DFT results

ordered HgTe0.25Se0.75 [P-43m]; r²SCAN; enthalpy of formation: -0.2 eV atom⁻¹
HfSiCSn [R3m]; r²SCAN; enthalpy of formation: 0.5 eV atom⁻¹
zincblende GaSb [F-43m]; DFT-LDA; enthalpy of formation: -0.1 eV atom⁻¹; vs measured: formation enthalpy -41.9 kJ/mol
Sc2Si4O11 [P-1]; rVV10; enthalpy of formation: -3.0 eV atom⁻¹
Fr2ScInI6 [Fm-3m]; r2SCAN+D3(BJ)-ATM; enthalpy of formation: -1.6 eV atom⁻¹
ScPdAg [P63/mmc]; DFT-LDA; enthalpy of formation: -0.6 eV atom⁻¹
Li2CrOCl5 [Cm]; r²SCAN; enthalpy of formation: -1.5 eV atom⁻¹
MgScTi2N [P4/mmm]; HSE; enthalpy of formation: -0.7 eV atom⁻¹
Ti6InPb [Pm-3]; PET-OMAD-S (machine-learned potential); enthalpy of formation: -0.1 eV atom⁻¹
ordered Ti2Ta0.5Nb0.5Mo3 [Cm]; HSE; enthalpy of formation: -0.1 eV atom⁻¹
ordered Fr3TeSe0.5S0.5 [P3]; r²SCAN; enthalpy of formation: -1.1 eV atom⁻¹
Ta2Pd [I4/mmm]; PET-OMat-S (machine-learned potential); enthalpy of formation: -0.2 eV atom⁻¹
Sn3Si5GeC3 [Cm]; GGA-PBEsol; enthalpy of formation: 0.4 eV atom⁻¹
Rb2SnCd2Te4 [C2/m]; PET-OMAD-S (machine-learned potential); enthalpy of formation: -0.6 eV atom⁻¹
Al2Ga4As3Sb3 [P3m1]; r²SCAN; enthalpy of formation: -0.4 eV atom⁻¹
CdZnSi2Sb3P [P1]; SevenNet-l3i5 (machine-learned potential); enthalpy of formation: 0.0 eV atom⁻¹